DFT results

trigonal C1 Hf6 N1 (P-31c), Cl on the C site (Cl_C), 25% Cl by HSE03 → DOS near EF (about ±0.4 eV) 0.473 states/eV per atom
rhombohedral Al5 Mn2 (R-3m) by mTASK → DOS near EF (about ±0.4 eV) 0.344 states/eV per atom
Ni3AuSb8 (R-3) by BEEF-vdW → DOS near EF (about ±0.4 eV) 0.398 states/eV per atom
tetragonal Cu6 Ge2 Y1 (P4/mmm), Ga on the Ge site (Ga_Ge), 1 in 8 by DFT-PBEsol → DOS near EF (about ±0.4 eV) 0.325 states/eV per atom
NpAl2 (Fd-3m) by DFT (LDA) → DOS near EF (about ±0.4 eV) 1.911 states/eV per atom, electron spin polarization in an energy window around EF 62.58 %, maximum atom-resolved spin moment 3.532 μB; vs lab value: ordered moment 1.5 μB (for Np, by neutron diffraction, on a polycrystal)
monoclinic Ge4 Sn1 (C2/m), In on the Sn site (In_Sn), 1 in 6 by DFT-r2SCAN → DOS near EF (about ±0.4 eV) 0.098 states/eV per atom
tetragonal Ba2 Cu4 Sb3 Sn1 (P-4m2), neutral B interstitial (B_i), 30-atom cell by SCAN+rVV10 → DOS near EF (about ±0.4 eV) 0.336 states/eV per atom
cubic Ga1 In8 Pt3 (Pm-3m) by r2SCAN-L → DOS near EF (about ±0.4 eV) 0.337 states/eV per atom
hexagonal dinickel germanide (P63/mmc), Zr on the Ni site (Zr_Ni) (14-fold site), 1 in 24 by DFT-r2SCAN → DOS near EF (about ±0.4 eV) 0.548 states/eV per atom
Mg13Co (C2/m) by r2SCAN-L → DOS near EF (about ±0.4 eV) 0.412 states/eV per atom
tetragonal Ga5 Y1 Zn1 (P4/mmm), neutral Zn-site vacancy (V_Zn), 28-atom cell by DFT-r2SCAN → DOS near EF (about ±0.4 eV) 0.323 states/eV per atom
trigonal Pt5 Se8 Te2 (P3m1) by rVV10 → DOS near EF (about ±0.4 eV) 0.360 states/eV per atom